{"formula": "NaInTe2 (sodium indium telluride)", "sg": "No. 140", "xc": "LDA", "volume [Å3/atom]": 29.5, "expt.": "volume 31.53 Å³/atom (diffraction)"}
{"formula": "BaCaRu2O6 (barium calcium ruthenium oxide)", "sg": "No. 44", "xc": "PBE", "volume [Å3/atom]": 12.6}
{"formula": "Ta3As5 (tantalum arsenide)", "sg": "No. 47", "xc": "PET-OMat-S (machine-learned potential)", "volume [Å3/atom]": 17.2}
{"formula": "BiSSbTe2", "sg": "No. 160", "case": "(0001) biaxial strain, ε = -1%", "xc": "r2SCAN+D4", "volume [Å3/atom]": 30.4}
{"formula": "V3B4 (vanadium boride)", "sg": "No. 71", "case": "(010) biaxial strain, ε = +2%", "xc": "r2SCAN", "volume [Å3/atom]": 8.7, "expt.": "unstrained V3B4 (Immm): volume 8.52 Å³/atom (diffraction)"}
{"formula": "ZnHgTe2 (zinc mercury telluride)", "sg": "No. 156", "xc": "PBEsol", "volume [Å3/atom]": 31.2}
{"formula": "WReTe4 (tungsten rhenium telluride)", "sg": "No. 187", "case": "pressurized to 3 GPa", "xc": "rev-vdW-DF2", "volume [Å3/atom]": 23.9}
{"formula": "NiAgCu4", "sg": "Pm", "xc": "PBE", "volume [Å3/atom]": 12.7}
{"formula": "TiN (titanium nitride)", "sg": "No. 225", "case": "pressurized to 9 GPa", "xc": "PBEsol", "volume [Å3/atom]": 9.0, "expt.": "TiN (Fm-3m) at ambient pressure: volume 9.51 Å³/atom (diffraction)"}
{"formula": "KLaHfRuO6", "sg": "F-43m", "xc": "PBEsol", "volume [Å3/atom]": 12.6}
{"formula": "Sn2SSe2Te", "sg": "P3m1", "xc": "LDA", "volume [Å3/atom]": 25.2}
{"formula": "O4SeTa2", "sg": "No. 12", "case": "pressurized to 6 GPa", "xc": "MACE-MPA-0 (machine-learned potential)", "volume [Å3/atom]": 20.3}